## sulfur (S) in P3₂21, No. 154
DFT-r2SCAN results
remark: without LO-TO splitting
highest Γ-point phonon frequency: 490 cm^-1
expt.: S (orthorhombic (rhombic), Fddd): highest zone-centre phonon = 477 cm⁻¹ (100 K, Raman-active Ag internal mode, Raman scattering)

## SnGe₂N₄ in R3m, No. 160
GLLB-SC results
electron effective mass m*: 0.16 m0

## indium gallium selenide (In₂GaSe₃) in C2/m, No. 12, (001)-plane biaxial strain: -3%
PBE+D3(BJ) results
strain-induced change in total energy: 9.051 meV atom⁻¹
mean in-plane stress σ∥ (positive = tensile): -1.905 GPa

## Pb2ZrTiO6 in I4mm, -1.6% biaxial strain in the (001) plane
DFT-PBEsol results
remark: doubtful
electron effective mass m*: 0.84 m0

## neodymium nickel oxide (Nd₂NiO₄) in Fmmm, No. 69, pressure: 5 GPa
DFT-HSE06 results
magnetic moment: 0.00 μB per atom

## BaLiB₃S₆ in Cc, No. 9
DFT-PBE results
electron effective mass m*: 1.58 m0

## rock-salt cerium monosulfide
MS2 results
computed bandgap: 0.00 eV
expt.: band gap = 0 eV (cubic, metallic, no gap)

## AlCuSiSe₄ in I4̄, No. 82, (001)-plane biaxial strain: +3%
DFT (LDA) results
strain-induced change in total energy: 8.579 meV atom⁻¹
mean in-plane stress σ∥ (positive = tensile): 1.957 GPa

## hexagonal silver(I) oxide in P3̄m1, No. 164, (0001)-plane biaxial strain: +3%
DFT (LDA) results
remark: without LO-TO splitting
highest Γ-point phonon frequency: 337 cm^-1
expt.: unstrained Ag2O (Pn-3m): highest zone-centre phonon = 540 cm⁻¹ (powder, 300 K, far-infrared absorption)

## gallium aluminum arsenide (Ga₂Al₅As₇) in C2, No. 5, C2-type order, 52% pairs of dissimilar atoms
DFT-PBEsol results
crystallographic density Dx: 4.122 g/cm^3
mean nearest-neighbour (NN) spacing: 2.461 Å
cell parameter a: 12.72 Å
unit-cell parameter b: 5.686 Å
lattice parameter c: 8.992 Å
conventional unit cell angle β: 98.13 deg

## cubic scandium nitride, (001)-plane biaxial strain: +1.5%
DFT (LDA) results
remark: without LO-TO splitting
highest Γ-point phonon frequency: 344 cm^-1
expt.: ScN (Fm-3m): highest zone-centre phonon = 340.7 cm⁻¹ (film, spectroscopic ellipsometry)

## hafnium titanate (HfTiO₄) in P2₁, No. 4, (001)-plane biaxial strain: +1.6%
DFT-PBEsol results
average volume per atom: 10.7 Å³/atom

## CsCu3S2 in P-3m1, -3% uniaxial strain along [1-100]
PBE+D3+SOC results
electron effective mass m*: 0.48 m0

## strontium hafnium ruthenium oxide (Sr₃HfRuO₇) in I4mm, No. 107, (001)-plane biaxial strain: +0.8%
DFT-PBE results
relative change in the (001) interplanar spacing: -0.512 %

## cadmium metastannate (CdSnO₃) in Pnma, No. 62
PBE0@PBE results
computed bandgap: 3.17 eV
expt.: band gap = 3.0 eV (powder)

## calcium zinc oxide (CaZn₃O₄) in P3m1, No. 156
MACE-MPA-0 (machine-learned potential) results
remark: without LO-TO splitting
highest Γ-point phonon frequency: 545 cm^-1

## Zn2SSe in P3m1
DFT (LDA) results
wavenumber of the lowest-lying optical phonon at the Brillouin zone centre (negative if imaginary): 59.48 cm^-1
mean high-frequency relative permittivity: 6.655
static refractive index n(0) averaged over directions: 2.580

## Ge9Si in R3m, +2.25% shear strain between [1-100] and [0001]
DFT (LDA) results
strain-induced change in total energy: 1.588 meV atom⁻¹
σ_shear: 1.026 GPa

## TaTiSi2 in P21/m, on the lattice of HfTiSi2
DFT-PBE results
DOS near EF (about ±0.2 eV): 0.579 states/eV per atom

## LaFeS3 in Pm-3m
SevenNet-0 (machine-learned potential) results
average volume per atom: 18.4 Å³/atom

## Ni₃Cu₃Al₂ intermetallic in P4̄m2, No. 115, (110)-plane biaxial strain: -1%
PET-OMat-S (machine-learned potential) results
strain-induced change in total energy: 1.946 meV atom⁻¹
mean in-plane stress σ∥ (positive = tensile): -2.670 GPa

## IrPt intermetallic in Cmmm, No. 65
revTPSS results
ΔEf: 0.23 eV/atom

## Mn₂Y₂O₃S₃ in P4̄m2, No. 115
CHGNet 0.3.0 (machine-learned potential) results
wavenumber of the lowest-lying optical phonon at the Brillouin zone centre (negative if imaginary): -178.8 cm^-1

## chromium aluminum boride (Cr₃AlB₄) in Pmmm, No. 47, under uniaxial strain of +1.5% in the [010] direction
DFT-PBEsol results
cell parameter a: 2.893 Å
unit-cell parameter b: 2.962 Å
lattice parameter c: 8.013 Å
crystallographic density Dx: 5.470 g/cm^3
mean nearest-neighbour (NN) spacing: 1.951 Å
shortest B nearest-neighbour distance: 1.732 Å
expt.: Cr3AlB4 (Pmmm): a = 2.96, b = 2.98, c = 8.01 Å (diffraction, on the paper's own axes)

## WMo2S4Se2 in Cm, -0.75% uniaxial strain along [010]
PET-OMat-S+D3(BJ) (machine-learned potential) results
strain-induced change in total energy: 0.601 meV atom⁻¹
tension-positive uniaxial stress: -1.433 GPa

## indium gallium phosphide (In₂Ga₃P₅) in R3m, No. 160
DFT-PBE results
crystallographic density Dx: 4.274 g/cm^3
mean nearest-neighbour (NN) spacing: 2.419 Å
cell parameter a: 4.021 Å
lattice parameter c: 49.43 Å
average distance from the P site to its 4 nearest neighbors: 2.467 Å

## SnSi₃O₈ in Immm, No. 71
DFT-PBEsol results
average volume per atom: 9.0 Å³/atom

## Cd4Hg2STe5 in P3m1, -2% uniaxial strain along [0001]
DFT-PBE results
mean transverse normal strain: 0.603 %

## Co2Si-type dinickel germanide, (100)-plane biaxial strain: +0.5%
DFT-PBE results
cell parameter a: 5.114 Å
unit-cell parameter b: 3.856 Å
lattice parameter c: 7.323 Å
crystallographic density Dx: 8.740 g/cm^3
mean nearest-neighbour (NN) spacing: 2.399 Å
shortest Ni nearest-neighbour distance: 2.384 Å

## manganese cobalt arsenide (MnCoAs₄) in P2/m, No. 10, (001)-plane biaxial strain: +2%
SevenNet-0 (machine-learned potential) results
strain-induced change in total energy: 5.659 meV atom⁻¹
mean in-plane stress σ∥ (positive = tensile): 2.815 GPa

## Ba2CaIrO6 in Fm-3m, +1.6% uniaxial strain along [001]
DFT-PBE results
remark: not the ground state
maximum local spin moment: 1.127 μB
strain-induced change in total energy: 2.006 meV atom⁻¹
tension-positive uniaxial stress: 2.745 GPa

## w-indium nitride, biaxially strained by -2.25% in the (0001) plane, cell otherwise fixed
GFN1-xTB (tight binding) results
wavenumber of the lowest-lying optical phonon at the Brillouin zone centre (negative if imaginary): 66.18 cm^-1